Computed values

As measured, unstrained BiNbO4 (Pnna) has a highest zone-centre phonon of 894 cm⁻¹ (powder, Raman scattering at room temperature). With PBEsol, we obtain for BiNbO4 (Pbcn) (on the lattice of BiVO4) (remark: without LO-TO splitting) a highest optical phonon frequency at Γ of 765 cm-1. Calculations on hexagonal AuAg (P-6m2) with PBEsol (remark: without LO-TO splitting) yield a highest optical phonon frequency at Γ of 166 cm-1. Calculations on GeSiC2 (P-6m2) (at 4.5 GPa) with rev-vdW-DF2 (remark: without LO-TO splitting) yield a highest optical phonon frequency at Γ of 940 cm-1. Calculations on rhombohedral GaInS2 (R3m) with r2SCAN (remark: without LO-TO splitting) yield a highest optical phonon frequency at Γ of 272 cm-1. Calculations on cubic MgCu4Tl (F-43m) with SG4 (remark: without LO-TO splitting) yield a highest optical phonon frequency at Γ of 300 cm-1. With r2SCAN, we obtain for tetragonal AgCd2InSe4 (I-42m) (remark: without LO-TO splitting) a highest optical phonon frequency at Γ of 204 cm-1. With HSE06, we obtain for tetragonal LaHg3Al (I4mm) ((001) plane strained biaxially by +0.5%) (remark: without LO-TO splitting) a highest optical phonon frequency at Γ of 297 cm-1. Calculations on Nb3B4 (Immm) (+3% shear strain between [010] and [001]) with r2SCAN (remark: without LO-TO splitting) yield a highest optical phonon frequency at Γ of 749 cm-1. Calculations on TaCo2Ga (Fm-3m) (-1.2% biaxial strain in the (001) plane) with HSE06 (remark: without LO-TO splitting) yield a highest optical phonon frequency at Γ of 247 cm-1. With PBEsol, we obtain for monoclinic SrLa2TiO6 (C2/m) (remark: without LO-TO splitting) a highest optical phonon frequency at Γ of 667 cm-1. Calculations on trigonal SrMgCo2Si2 (P-3m1) with HSE06 (remark: doubtful; without LO-TO splitting) yield a highest optical phonon frequency at Γ of 326 cm-1. With HSE06, we obtain for tetragonal BaMgPt2Si (I-4m2) (remark: without LO-TO splitting) a highest optical phonon frequency at Γ of 298 cm-1. With PBE0, we obtain for HgGeF6 (R-3) (remark: without LO-TO splitting) a highest optical phonon frequency at Γ of 645 cm-1. Calculations on α-SnO (uniaxially strained by -1% along [110]) with HSE06+D3(BJ) (remark: without LO-TO splitting) yield a highest optical phonon frequency at Γ of 514 cm-1. Calculations on orthorhombic Cs2TiSe3 (Cmcm) ((010) plane strained biaxially by -1%) with PET-MAD-S 1.6 (machine-learned potential) (remark: without LO-TO splitting) yield a highest optical phonon frequency at Γ of 348 cm-1. Calculations on orthorhombic FrNiH (Cmcm) with PET-MAD-S 1.6 (machine-learned potential) (remark: without LO-TO splitting) yield a highest optical phonon frequency at Γ of 1453 cm-1. Experiment gives unstrained GeSe (gamma, hexagonal layered, P63mc) a highest zone-centre phonon of 269 cm⁻¹ (Raman spectroscopy). Calculations on α-GeSe (Pnma) ((001) plane strained biaxially by -1.5%) with vdW-DF-cx (remark: without LO-TO splitting) yield a highest optical phonon frequency at Γ of 226 cm-1. Calculations on tetragonal Pt5Cu4 (I4/mmm) with r2SCAN (remark: without LO-TO splitting) yield a highest optical phonon frequency at Γ of 196 cm-1. Measurements on unstrained InTaO4 (P2/c) find a highest zone-centre phonon of 829 cm⁻¹ (powder, Raman scattering). Calculations on tetragonal InTaO4 (I4_1/a) (lattice fixed to that of BiTaO4) with r2SCAN (remark: without LO-TO splitting) yield a highest optical phonon frequency at Γ of 741 cm-1. With PBEsol, we obtain for rhombohedral Ba2STe (R3m) (remark: without LO-TO splitting) a highest optical phonon frequency at Γ of 182 cm-1. Calculations on orthorhombic CsIn2 (Imma) with PBEsol (remark: without LO-TO splitting) yield a highest optical phonon frequency at Γ of 114 cm-1. Calculations on hexagonal Zr2N2Te (P6_3/mmc) ((0001) plane strained biaxially by +2%) with PET-MAD-S 1.6 (machine-learned potential) (remark: without LO-TO splitting) yield a highest optical phonon frequency at Γ of 635 cm-1. Calculations on Ca2BiBr (R-3m) (-1% uniaxial strain along [0001]) with HSE06 (remark: without LO-TO splitting) yield a highest optical phonon frequency at Γ of 199 cm-1. With r2SCAN, we obtain for cubic NaKInGaF6 (F-43m) (under +1.5% shear between [001] and [110]) (remark: without LO-TO splitting) a highest optical phonon frequency at Γ of 538 cm-1.